Calculated properties

Compound  Symmetry  Theory  Calculated VBM–CBM gap [eV]  expt.
dicalcium silicide  P-3m1  HSE06+D3  0.00  Ca2Si (Pnma): band gap 0.9 eV (298 K, from conductivity slope or optical absorption edge, not stated which)
Na$_3$PO$_3$S  R3c  HSE06  5.25  -
LiZn$_2$GaO$_4$  Pc  HSE06  3.74  -
trigonal diyttrium dioxide sulfide  -  DD-r2SCANH with spin-orbit coupling  4.82  band gap 4.6 eV
AlCr$_3$N$_4$  Pm-3m  HSE06  2.04  -
Li2ScAl  I4/mmm  r²SCAN  0.00  -
YMg$_2$SbO$_6$  R3  G0W0 with spin-orbit coupling  6.18  -
PdPtHfS$_6$  P312  optB86b-vdW  0.68  -
CaAl$_2$H$_2$  P6/mmm  r²SCAN  0.33  -
Tl$_2$Ba$_2$Si$_2$O$_7$  R-3m  DD-r2SCANH with spin-orbit coupling  4.26  -
GaPSeS3  P21/c  r2SCAN+rVV10  2.41  -
BiMg$_2$GaTe$_2$  P6$_3$/mmc  HSE06  0.00  -